Computed values

DFT-PBEsol gives ordered GeS$_{0.4}$Te$_{0.6}$ [I4/mmm] a mean atomic volume of 23.3 Å³/atom.
PET-OMat-S (machine-learned potential) gives TiNbNi4Al2 [R-3m] a formation enthalpy of -0.53 eV/atom.
SevenNet-0 (machine-learned potential) gives ordered Mg$_{0.4}$Zn$_{0.6}$O [R3m] (at p = 4 GPa) a mean atomic volume of 12.0 Å³/atom.
EAM (force field) predicts that ε-Fe (+3% [11$\bar{2}$0] uniaxial strain, lateral dimensions fixed) (remark: without LO-TO splitting) has a highest phonon wavenumber at q = 0 (without LO–TO splitting) of 203 cm^-1.
DFT-PBE predicts that Ga5AlP6 [P3m1] (-1% biaxial strain in the (0001) plane) has an out-of-plane strain ε$_⊥$ for the (0001) orientation of 0.372 %.
DFT-PBE predicts that Ge1 S1 Sn1 Te1 [P4/mmm] (at p = 4 GPa) has a mean atomic volume of 25.0 Å³/atom.
DFT-PBEsol gives ordered Ga$_{0.5}$Al$_{0.5}$P [R3m] (at p = 1.5 GPa) (remark: without LO-TO splitting) a highest phonon wavenumber at q = 0 (without LO–TO splitting) of 447 cm^-1.
DFT-PBE gives Co3 N1 Tl1 [Pm$\bar{3}$m] (moments aligned ferromagnetically) a magnetization M of 0.58 μ_B/atom.
HSE06@PBE predicts that Ca1 Se1 Te1 Zn1 [P3m1] has a theoretical E$_g$ of 2.29 eV.
DFT-PBEsol predicts that F3 La1 [Pnma] (remark: doubtful: the result may have an error that comes from the set-up or the analysis) has a m$_h$* (harmonic average over directions) of 7.321 mₑ.
DFT-PBE predicts that Cs1 O1 [Immm] (at p = 1 GPa) has a d$_{max}$ from Cs to its first coordination shell of 3.127 Å and a volumetric change of -4.330 %.
DFT (LDA) gives theta-Al$_2$O$_3$ (-0.8% uniaxial strain parallel to [010]) a theoretical lowest direct bandgap of 5.130 eV. Experimentally, unstrained Al2O3 (R-3c) has a band gap of 8.8 eV.